* orthorhombic tridymite (SiO2) in C2221, (110) facet, 4.4 Å film: HSE calculated smallest valence-to-conduction band gap at the same k-point 7.236 eV [experiment: bulk SiO2 (P42/mnm): optical gap = 8.75 eV (single crystal, 290 K, optical absorption threshold)]
* Lu2O3 in P-3m1, (0001) surface, 5.6 Å film: HSE06@PBE calculated smallest valence-to-conduction band gap at the same k-point 5.764 eV [experiment: bulk Lu2O3 (Ia-3): band gap = 5.5 eV]
* 2H-WSSe, atomically thin sheet, 3 layers: revTPSS calculated smallest valence-to-conduction band gap at the same k-point 0.633 eV [experiment: WSSe (alloy, P63/mmc): optical gap = 1.77 eV (1 layer, micro-photoluminescence peak)]
* ZnCdO2(11-20) in R3m, 5.1 Å film: PBEsol+D3 calculated smallest valence-to-conduction band gap at the same k-point 1.230 eV
* CdMgTe2 in I-42d: DFT-LDA calculated smallest valence-to-conduction band gap at the same k-point 1.338 eV
* Si3Ge2Sn in P3m1: r²SCAN calculated smallest valence-to-conduction band gap at the same k-point 0.464 eV
* Ga3As2Sb(100) in I-4m2, 8.4 Å film: HSE calculated smallest valence-to-conduction band gap at the same k-point 1.350 eV
* anatase TiO2(110) in I41/amd, 5.3 Å film: LDA+U calculated smallest valence-to-conduction band gap at the same k-point 3.193 eV [experiment: bulk TiO2 (anatase, I41/amd): smallest direct gap = 3.5 eV]
* W4S5Se3 in Cm, atomically thin sheet, 2 layers: HSE06@PBE calculated smallest valence-to-conduction band gap at the same k-point 1.936 eV
* ZnSiN2 in R3m, (11-20) surface, 4.6 Å film: HSE06@PBE calculated smallest valence-to-conduction band gap at the same k-point 2.649 eV
* MgO in Fm-3m: r2SCAN+rVV10 calculated smallest valence-to-conduction band gap at the same k-point 5.314 eV [experiment: band gap = 7.7 eV (direct, optical)]
* MgSiO3, (100) film, about 12 Å thick (on the ordered crystal's own axes), with S for the outermost O: HSEsol calculated smallest valence-to-conduction band gap at the same k-point 3.682 eV